[DFT-PBEsol] KNaMg2P2 [P4mm]: atomic volume = 23.0 A^3/atom
[MACE-MPA-0 (machine-learned potential)] monoclinic GaYLaGe [C2, monoclinic]: atomic volume = 25.4 A^3/atom
[r2SCAN+rVV10] orthorhombic ZrAgScS4 [Imma, orthorhombic]: atomic volume = 21.8 A^3/atom
[DFT (LDA)] cubic Nb3HfCN3 [Pm-3m, cubic]: atomic volume = 10.6 A^3/atom
[MACE-MPA-0 (machine-learned potential)] CaNiCN [P4/nmm]: atomic volume = 11.5 A^3/atom
[DFT-PBEsol] orthorhombic Zn2BeTe3 [Imm2, orthorhombic]: atomic volume = 25.8 A^3/atom
[rigid-ion Morse (force field)] rutile SnO2 [P42/mnm], +0.75% biaxial strain in the (100) plane: atomic volume = 12.1 A^3/atom; vs lab value: unstrained SnO2 (P42/mnm): volume = 11.91 Å³/atom (diffraction)
[OFR2] tetragonal PbGeTe4 [I422, tetragonal], (001) plane strained biaxially by -0.5%: atomic volume = 29.9 A^3/atom
[HISS] CaC2-type LaC2: atomic volume = 17.0 A^3/atom; vs lab value: volume = 16.95 Å³/atom (diffraction)
[DFT-r2SCAN] trigonal Cu2YBaGe2 [P-3m1, trigonal]: atomic volume = 22.2 A^3/atom
[optPBE-vdW] orthorhombic Mo5Nb [Cmmm, orthorhombic]: atomic volume = 16.2 A^3/atom
[MACE-MPA-0 (machine-learned potential)] rhombohedral Mn3CrMo2 [R-3m, rhombohedral], (0001) plane strained biaxially by +0.5%: atomic volume = 12.9 A^3/atom
[WC] rhombohedral Al5As4Sb [R3m, rhombohedral]: atomic volume = 24.5 A^3/atom
[DFT-PBEsol] rhombohedral Ga4CdAs4S [R3m, rhombohedral]: atomic volume = 23.0 A^3/atom
[HISS] trigonal MoSiGe [P3212, trigonal], at 9 GPa: atomic volume = 13.3 A^3/atom
[DFT-PBEsol] tetragonal AlOsMn [P4/nmm, tetragonal], +1% [100] uniaxial strain: atomic volume = 12.5 A^3/atom
[GAM] rhombohedral CoLuH6 [R-3m, rhombohedral]: atomic volume = 7.4 A^3/atom
[PET-OMAD-S (machine-learned potential)] orthorhombic Be2AsN3 [Cmc21, orthorhombic]: atomic volume = 8.7 A^3/atom
[DFT-PBEsol] cubic BiAgLiNa [F-43m, cubic]: atomic volume = 20.9 A^3/atom
[DFT-PBEsol] tetragonal Mg4NaPAs2 [P4/mmm, tetragonal]: atomic volume = 23.1 A^3/atom
[DFT-r2SCAN] cubic Al3Hf [Pm-3m, cubic], at 12 GPa: atomic volume = 15.3 A^3/atom
[SCAN] tetragonal Ni2ScSi2 [I4/mmm, tetragonal]: atomic volume = 13.6 A^3/atom
[PBE0] tetragonal CaBa4Te5 [I4/mmm, tetragonal], (110) plane strained biaxially by +1.6%: atomic volume = 42.8 A^3/atom
[DFT-r2SCAN] monoclinic TaSnSbO6 [C2, monoclinic]: atomic volume = 12.9 A^3/atom
[DFT-r2SCAN] tetragonal Al8NiNb2 [P4/mmm, tetragonal]: atomic volume = 15.5 A^3/atom
[DFT-PBEsol] trigonal Pb2Ir4Cu3 [P-3m1, trigonal]: atomic volume = 15.2 A^3/atom
[DFT-PBEsol] trigonal Ti6O [P-31m, trigonal], -1% [11-20] uniaxial strain: atomic volume = 14.8 A^3/atom; vs lab value: unstrained Ti6O (P-31m): volume = 15.43 Å³/atom (diffraction)
[PET-MAD-S 1.6+D3(BJ) (machine-learned potential)] ZrTiF4 [Pm]: atomic volume = 12.8 A^3/atom
[DFT-PBEsol] monoclinic PtPd2Rh3O6 [C2/m, monoclinic]: atomic volume = 11.8 A^3/atom
[DFT-PBEsol] Ga3NSb2 [Pmm2]: atomic volume = 21.6 A^3/atom
[DFT (LDA)] CsCl-type IrY: atomic volume = 18.9 A^3/atom; vs lab value: volume = 19.65 Å³/atom (diffraction)
[PET-OMAD-S (machine-learned potential)] tetragonal SnGeSi6 [P-42m, tetragonal], (001) plane strained biaxially by +1.2%: atomic volume = 22.1 A^3/atom